PET-OMat-S (machine-learned potential) gives Zr2VN3 [P-3m1] an atomic volume of 11.1 Å^3/atom.
GGA-PBEsol gives SnGe3O8 [Immm] (+2.4% uniaxial strain along [010]) an atomic volume of 10.3 Å^3/atom.
PET-OMat-S (machine-learned potential) predicts that HfTiN [Cmmm] has an atomic volume of 13.9 Å^3/atom.
GGA-PBEsol gives TiHfSi [P63/mmc] (+2.4% biaxial strain in the (0001) plane) an atomic volume of 16.8 Å^3/atom.
GGA-PBEsol predicts that ZnMn3Te4 [P-3m1] has an atomic volume of 21.3 Å^3/atom.
rSCAN predicts that Na2GeS3 [Cmc21] has an atomic volume of 24.9 Å^3/atom.
rev-vdW-DF2 predicts that Ag2HfMoF12 [Cmmm] (at 3 GPa) has an atomic volume of 14.0 Å^3/atom.
Experimentally, SrO (Fm-3m) has a volume of 17.01 Å³/atom (diffraction). TPSS gives rock-salt SrO [Fm-3m] an atomic volume of 17.4 Å^3/atom.
GGA-PBE gives LuScAl2O6 [R32] an atomic volume of 9.9 Å^3/atom.
GGA-PBE predicts that SnSi2 [P3m1] has an atomic volume of 25.3 Å^3/atom.
CHGNet 0.3.0 (machine-learned potential) gives NiCu3 [R-3m] (+1% biaxial strain in the (0001) plane) an atomic volume of 11.6 Å^3/atom.
PBE+U predicts that Co2SO6 [P42/mnm] has an atomic volume of 9.1 Å^3/atom.
GGA-PBEsol gives CdHgTe2 [P-6m2] (started as Amm2) an atomic volume of 33.0 Å^3/atom.
DFT-LDA gives CuIn2Al3O8 [Cm] (-0.5% biaxial strain in the (001) plane) an atomic volume of 10.7 Å^3/atom.
PET-OMat-S+D3(BJ) (machine-learned potential) gives Sn2Pt2S7Se [P3m1] an atomic volume of 20.0 Å^3/atom.
GGA-PBEsol gives Ta3Ti3C4 [P3m1] an atomic volume of 12.5 Å^3/atom.